Q: What does DFT (PBEsol) give for a Si dopant on an Al site (Si_{Al}) (site 1 of 3) in RhNi5Al6 (P4/mmm) (x_Si = 8.33%)?
A: The lattice parameter a is 2.878 Å, the lattice constant c is 17.24 Å, the ⟨d⟩ from the doped site to its 8 NNs is 2.435 Å and the ΔV/V (per-atom volumes) is -0.735 %.

Task: estimate the rev-vdW-DF2 result for HfSeTe (P-6m2) (-0.5% biaxial strain in the (0001) plane).
Answer: lattice parameter a 3.724 Å and lattice constant c 13.55 Å

Task: estimate the rev-vdW-DF2 result for WMoTe4 (P-6m2).
Answer: lattice parameter a 3.534 Å and lattice constant c 14.11 Å

As measured, LiTaO3 (R3c) has a = 5.159, c = 13.745 Å (powder XRD) and a density of 7.454 g/cm³ (trigonal, 298 K, X-ray density).
Q: What does DFT (PBE) give for ferroelectric LiTaO3 (R3c)?
A: The lattice parameter a is 5.193 Å, the lattice constant c is 13.93 Å, the mass density is 7.226 g/cc, the ⟨dNN⟩ is 1.956 Å and the mean Ta–neighbor distance (6 nearest neighbors) is 2.007 Å.

Task: estimate the DFT (PBE) result for AlGa5As6 (Cm).
Answer: lattice parameter a 7.057 Å, b lattice parameter 12.22 Å and lattice constant c 7.057 Å

Q: What does DFT (PBE) give for Al substituting for Si in Si4GeC3 (P-43m) (1 in 16)?
A: The lattice parameter a is 4.695 Å, the ⟨d⟩ from the doped site to its 4 NNs is 2.142 Å and the ΔV/V (per-atom volumes) is 0.554 %.

Q: What does r2SCAN meta-GGA give for a Sn dopant on a Ge site (Sn_{Ge}) in Pt2GeSi (Pmma) (1 out of 8)?
A: The lattice parameter a is 4.970 Å, the b lattice parameter is 4.971 Å, the lattice constant c is 5.025 Å, the ⟨d⟩ from the doped site to its 6 NNs is 2.649 Å and the ΔV/V (per-atom volumes) is 1.492 %.

Measurements on Ti2O (P-3m1) find a = 2.959 Å (anti-CdI2 type, 298 K).
Q: What does DFT (PBE) give for anti-CdI2-type dititanium oxide?
A: The lattice parameter a is 2.979 Å and the lattice constant c is 4.809 Å.

Task: estimate the DFT-LDA result for Be3FeCoZn3 (P-4m2).
Answer: lattice parameter a 3.443 Å, lattice constant c 6.858 Å, mass density 6.904 g/cc, ⟨dNN⟩ 2.379 Å and mean Fe–neighbor distance (12 nearest neighbors) 2.477 Å

As measured, TeO3 (R-3c) has a density of 5.08 g/cm³ (288 to 298 K).
Q: What does DFT (PBE) give for TeO3 (Pnma)?
A: The lattice parameter a is 5.276 Å, the b lattice parameter is 7.375 Å, the lattice constant c is 5.111 Å, the mass density is 5.866 g/cc, the ⟨dNN⟩ is 1.945 Å and the mean Te–neighbor distance (6 nearest neighbors) is 1.949 Å.

Task: estimate the DFT (PBE) result for an In dopant on an Al site (In_{Al}) in triiron aluminide (Fe3Al) (Fm-3m) (1 out of 8).
Answer: lattice parameter a 5.774 Å, ⟨d⟩ from the doped site to its 8 NNs 2.580 Å and ΔV/V (per-atom volumes) 2.003 %

In the lab, MoO3 (rhombic, Pnma) shows a density of 4.7 g/cm³.
Q: What does DFT (PBEsol) give for molybdenum trioxide (MoO3) (Pm-3m)?
A: The lattice parameter a is 3.790 Å, the mass density is 4.390 g/cc, the ⟨dNN⟩ is 1.895 Å and the mean Mo–neighbor distance (6 nearest neighbors) is 1.895 Å.

Q: What does DFT (PBE) give for a Si dopant on a Sb site (Si_{Sb}) (next to 1 Al and 3 Ga) in GaAl2Sb2As (P3m1) (1 out of 8)?
A: The lattice parameter a is 4.236 Å, the lattice constant c is 10.49 Å, the ⟨d⟩ from the doped site to its 4 NNs is 2.442 Å and the ΔV/V (per-atom volumes) is -2.484 %.

Task: estimate the DFT (PBEsol) result for a free-standing 2D crystal of TiSSe.
Answer: lattice parameter a 3.410 Å, ⟨dNN⟩ 2.443 Å, out-of-plane distance between the outermost atoms 2.976 Å and mean Ti–neighbor distance (6 nearest neighbors) 2.470 Å

Q: What does r²SCAN+rVV10 give for a substitutional N atom (N_{C}) in 3R graphite (carbon) (x_N = 3.12%)?
A: The lattice parameter a is 2.453 Å, the lattice constant c is 9.934 Å, the ⟨d⟩ from the doped site to its 3 NNs is 1.407 Å and the ΔV/V (per-atom volumes) is -1.290 %.

Task: estimate the DFT (PBEsol) result for TlBiCl4 (Cmmm).
Answer: lattice parameter a 9.807 Å, b lattice parameter 10.07 Å, lattice constant c 4.149 Å, mass density 4.500 g/cc, ⟨dNN⟩ 2.758 Å and min. internuclear distance 2.654 Å